Computed values

According to HSE06, LaRuRhAs2 (I-4m2) has an atomic volume of 18.9 Å^3/atom. At the PET-OMAD-S (machine-learned potential) level, Ge<sub>3</sub>S<sub>2</sub>Se (Cmcm) (remark: without LO-TO splitting) shows a highest optical phonon frequency at Γ of 223 cm^-1. At the HSE12s level, Cs<sub>2</sub>PbCl<sub>2</sub>At<sub>2</sub> (I4/mmm) (P = 3 GPa) shows a calculated band gap of 2.69 eV. At the PBE0 level, SnPtS4 (P-3m1) shows a calculated band gap of 2.30 eV. At the SevenNet-0 (machine-learned potential) level, Cs<sub>2</sub>GeCl<sub>2</sub>Br<sub>2</sub> (I4/mmm) shows a minimum optical phonon frequency ω<sub>min</sub> at the Γ point (imaginary modes negative) of -120.6 cm^-1. According to LAK, Hf2InN (R3m) has a density of states within about 0.2 eV of the Fermi energy of 0.342 states/eV per atom and an average band velocity magnitude at E<sub>F</sub> of 5.405 10⁵ m/s. At the HLE16 level, Cd<sub>2</sub>PbS<sub>2</sub>Se (P1) shows a harmonic average of the effective mass of holes over crystal directions of 0.778 m0. According to PBEsol, InAu2AsTe4 (P1) has a formation enthalpy of 0.01 eV per atom. According to HSE12s, moganite (silicon dioxide) (biaxial ε<sub>∥</sub> = -1.5%, (100) plane) has an atomic volume of 12.9 Å^3/atom. Experiment gives unstrained SiO2 (C2/c) a volume of 12.67 Å³/atom (298 K, diffraction). At the PBEsol level, Cd3HgZn2Te6 (Cm) shows a minimum optical phonon frequency ω<sub>min</sub> at the Γ point (imaginary modes negative) of 24.04 cm^-1. According to HSE06, CaCdO2 (P3121) has an elastic constant C<sub>33</sub> of 130.4 GPa, an elastic constant C<sub>44</sub> of 19.60 GPa, a Hill-averaged Poisson ratio of 0.377, a speed of sound (longitudinal, polycrystalline) of 5.188 km s⁻¹, an isotropic aggregate V<sub>S</sub> of 2.304 km s⁻¹ and a Debye temperature from elastic constants of 305.7 K. At the PBEsol level, VMoPtNi (Pmmm) shows a density of states within about 0.2 eV of the Fermi energy of 0.898 states/eV per atom, an average band velocity magnitude at E<sub>F</sub> of 3.254 10⁵ m/s, a Voigt–Reuss–Hill shear modulus of 124.0 GPa, a VRH-averaged elastic modulus E of 321.8 GPa, a direction-averaged Drude plasma frequency of 5.421 eV and a ρ<sub>0λ</sub> averaged over transport directions of 8.038 10⁻¹⁶ Ω m². At the PET-OMat-S (machine-learned potential) level, RbLiHgTe (F-43m) shows an atomic volume of 33.0 Å^3/atom. At the mBEEF level, SrRu<sub>2</sub>SiP (I4mm) shows a density of states within about 0.2 eV of the Fermi energy of 0.431 states/eV per atom. At the HSE06 level, CdSbP (C2) (+1.5% uniaxial strain along [100], other dimensions held) shows a calculated band gap of 0.70 eV. At the LDA level, LiTiRhSn (F-43m) shows a minimum optical phonon frequency ω<sub>min</sub> at the Γ point (imaginary modes negative) of 195.8 cm^-1. According to PET-OMAD-S (machine-learned potential), K<sub>2</sub>NaInI<sub>4</sub> (P2/m) (uniaxial strain ε = -0.75% along [010]) has an elastic strain energy of 0.074 meV per atom and a stress along the uniaxial loading direction (positive for tension) of -0.081 GPa. At the r2SCAN+rVV10 level, Ti<sub>3</sub>PtSe<sub>8</sub> (P-3m1) shows a density of states within about 0.4 eV of the Fermi energy of 0.293 states/eV per atom. At the QSGW level, ScSbO<sub>4</sub> (Cmmm) shows a calculated band gap of 4.83 eV. At the DD-PBE0 level, AlBN<sub>2</sub> (R3m) (biaxial ε<sub>∥</sub> = +3%, (0001) plane) shows a calculated min. direct gap of 5.666 eV. At the r2SCAN+D3(BJ) level, LuSbI<sub>6</sub> (C2) (biaxial ε<sub>∥</sub> = +1%, (001) plane) shows a minimum optical phonon frequency ω<sub>min</sub> at the Γ point (imaginary modes negative) of 34.37 cm^-1. At the r2SCAN level, Ca2ScWS3O3 (P1) shows a theoretical density of 4.359 g cm⁻³, a ⟨d<sub>NN</sub>⟩ of 2.164 Å, a length of lattice vector a of 5.862 Å, a unit-cell edge length b of 5.990 Å, a lattice parameter c of 6.188 Å and an average Ca-site bond length (first coordination sphere) of 2.565 Å. At the PET-MAD-S 1.6 (machine-learned potential) level, A15 vanadium-gallium (biaxial ε<sub>∥</sub> = -3%, (001) plane) shows a minimum optical phonon frequency ω<sub>min</sub> at the Γ point (imaginary modes negative) of 114.5 cm^-1. At the r2SCAN+D3(BJ)+SOC level, BaPtInSn<sub>2</sub> (Imm2) shows an atomic volume of 26.6 Å^3/atom. At the PBEsol level, Ba<sub>4</sub>ClF<sub>7</sub> (Pm) shows a calculated min. direct gap of 6.027 eV. According to HSE06, Rb<sub>2</sub>Ag<sub>2</sub>SeTe (P-6m2) has a calculated band gap of 0.70 eV. According to PBEsol, LaYO<sub>2</sub>Te (I4mm) has a calculated band gap of 1.61 eV. According to PBEsol, NaAuCdSiS2Se2 (P1) has a calculated min. direct gap of 1.766 eV. According to r2SCAN, ordered Mo<sub>0.75</sub>W<sub>0.25</sub>O<sub>3</sub> (P1) (biaxial ε<sub>∥</sub> = -3%, (001) plane) has a minimum optical phonon frequency ω<sub>min</sub> at the Γ point (imaginary modes negative) of 79.35 cm^-1, a mean high-frequency relative permittivity of 5.687 and a directionally averaged long-wavelength refractive index of 2.385. At the r2SCAN level, VIr<sub>2</sub>Zn (P4/mmm) (P = 8 GPa) shows a calculated band gap of 0.00 eV. At the r2SCAN level, copper zinc silicon sulfide (Pmn2<sub>1</sub>) shows an atomic volume of 17.9 Å^3/atom. Measurements on it find a volume of 18.26 Å³/atom (296 K, diffraction). According to HSE06, ZrSiC<sub>2</sub> (Pmn2<sub>1</sub>) (remark: doubtful: it includes the strain energy of another functional's geometry) has a formation enthalpy of -0.23 eV per atom.